Compound & Space group & Theory & Atomic volume [A^3/atom] & experiment \\
\hline
monoclinic Be$_{2}$La$_{2}$O$_{5}$ & No. 15 & DFT-r2SCAN & 11.4 & - \\
α-Eu$_{2}$GeS$_{4}$ & - & DFT-r2SCAN & 24.5 & Eu2GeS4 (P21/m): volume 24.56 Å³/atom (diffraction) \\
Ca7Pd2Au2 & Imm2 & DFT-r2SCAN & 27.7 & - \\
Cr23C6-type C$_{6}$Fe$_{23}$ & - & DFT-r2SCAN & 10.0 & - \\
orthorhombic O$_{5}$Si$_{2}$Sr & No. 64 & DFT-r2SCAN & 10.2 & - \\
pyrite-type Se$_{2}$Zn & No. 205 & DFT-HSE06 & 21.0 & - \\
monoclinic Cr$_{10}$Fe$_{5}$Li$_{3}$O$_{24}$ & No. 8 & r2SCAN+U & 10.2 & - \\
orthorhombic Cu$_{3}$PS$_{4}$ & No. 31 & DFT-PBEsol & 16.7 & volume 17.52 Å³/atom (diffraction) \\
monoclinic Ba$_{5}$Bi$_{2}$O$_{2}$ & No. 12 & DFT-r2SCAN & 31.9 & - \\
Mo3Pd & Pm-3n & DFT-r2SCAN & 15.4 & - \\
GaPSe2S2 & C2 & r2SCAN+rVV10 & 24.0 & - \\
CdSnSbP & I212121 & r2SCAN+rVV10 & 29.5 & - \\